When a Lu_Zr center (site 3 of 3) in ordered Hf0.25Zr0.75S1.5Se0.5 [P2/m] (1-in-6 replacement) is calculated with r²SCAN+D3(BJ) (remark: doubtful), the calculated largest energy gap near the Fermi level is 0.702 eV.
When a Ga_Sn center in SnAu2Cs2S4 [C2/c] (1-in-4 replacement) is calculated with r²SCAN+rVV10, the calculated largest energy gap near the Fermi level is 1.750 eV and the calculated electronic gap between occupied and empty levels is 0.299 eV.
When a neutral H interstitial in LiLa2RuO6 [P21/c] (40-atom cell) is calculated with HISS (remark: not the ground state; doubtful), the calculated largest energy gap near the Fermi level is 1.998 eV.
When a Sc_Ag× center in AgScRb2F6 [R-3] (40-atom supercell) is calculated with DD-r²SCANH (remark: doubtful: the moment doesn't fit the electron count, so bands are partly filled on this k-mesh), the calculated largest energy gap near the Fermi level is 4.411 eV, the calculated electronic gap between occupied and empty levels is 0.000 eV, the total spin moment m_s of the cell is 1 μB and the largest atomic spin magnetic moment is 0.844 μB.
When a Hg_Na center (site 1 of 2) in IrLiNa2Cl6 [R3] (1-in-8 replacement) is calculated with DD-r²SCANH (remark: doubtful), the calculated largest energy gap near the Fermi level is 2.755 eV.
We ran HSE12 on a Cd_Al center in AlY3O6 [Cmc2_1] (1-in-4 replacement) and found that its calculated largest energy gap near the Fermi level is 3.183 eV, its calculated electronic gap between occupied and empty levels is 2.646 eV, its total spin moment m_s of the cell is 1 μB and its largest atomic spin magnetic moment is 0.580 μB.
We ran HSE06 on a Ni_Nb center in fergusonite NbLaO4 (1-in-4 replacement) and found that its calculated largest energy gap near the Fermi level is 1.945 eV, its calculated electronic gap between occupied and empty levels is 0.947 eV, its total spin moment m_s of the cell is 5 μB and its largest atomic spin magnetic moment is 2.152 μB. Experiment gives undoped NbLaO4 (monoclinic fergusonite, C2/c) a band gap of 4.35 eV (powder, UV-vis diffuse reflectance).
When a Ge_Sn center in LiNbO3-type SnZnO3 [R3c] (1-in-8 replacement) is calculated with GW (G₀W₀@HSE06), the calculated largest energy gap near the Fermi level is 3.622 eV and the calculated electronic gap between occupied and empty levels is 3.622 eV. When undoped SnZnO3 (R3c) is measured, the band gap is 3.4 eV.
We ran HSE06 on ordered Ga0.625Al0.375As0.25Sb0.75 [Pm] and found that its calculated largest energy gap near the Fermi level is 0.582 eV and its calculated electronic gap between occupied and empty levels is 0.582 eV.
When a Ni_In center in zinc-blende InN (Ni doping level: 12.5%) is calculated with HISS, the calculated largest energy gap near the Fermi level is 1.604 eV, the calculated electronic gap between occupied and empty levels is 1.604 eV, the total spin moment m_s of the cell is 3 μB and the largest atomic spin magnetic moment is 1.985 μB. Experimentally, undoped InN (zincblende, F-43m) has a band gap of 0.61 eV (direct).
We ran HSE06 on a Pd_Nb center in trigonal NbLiO3 (1-in-8 replacement) and found that its calculated largest energy gap near the Fermi level is 1.753 eV, its calculated electronic gap between occupied and empty levels is 0.544 eV, its total spin moment m_s of the cell is 1 μB and its largest atomic spin magnetic moment is 0.241 μB. Measurements on undoped NbLiO3 (R3c) find an optical gap of 3.8 eV (optical absorption).
When As substituting for Si (site 5 of 6) in Sn2Ge2Si3 [P1] (1 in 12) is calculated with r2SCAN, the calculated largest energy gap near the Fermi level is 0.210 eV and the calculated electronic gap between occupied and empty levels is 0.000 eV.
When Mg2GeO4 [Pbam] is calculated with HSE06, the calculated largest energy gap near the Fermi level is 5.412 eV and the calculated electronic gap between occupied and empty levels is 5.412 eV. In the lab, Mg2GeO4 (spinel, Fd-3m) shows an optical gap of 5.1 eV (film, spectroscopic ellipsometry).
When a V_Br× center in Rb2SeF4Br2 [I4/mmm] (36-atom supercell) is calculated with PBE0 (remark: doubtful), the calculated largest energy gap near the Fermi level is 2.592 eV.
When a Cl_Br center (next to 1 Fe) in FeCs3Br5 [I4/mcm] (1-in-20 replacement) is calculated with HSE06, the calculated largest energy gap near the Fermi level is 3.421 eV, the calculated electronic gap between occupied and empty levels is 3.421 eV, the total spin moment m_s of the cell is 16 μB and the largest atomic spin magnetic moment is 3.617 μB.
We ran HSE06 on a Sb_Sn center in SnSi5C6 [P-4m2] (1-in-4 replacement) and found that its calculated largest energy gap near the Fermi level is 1.815 eV and its calculated electronic gap between occupied and empty levels is 0.000 eV.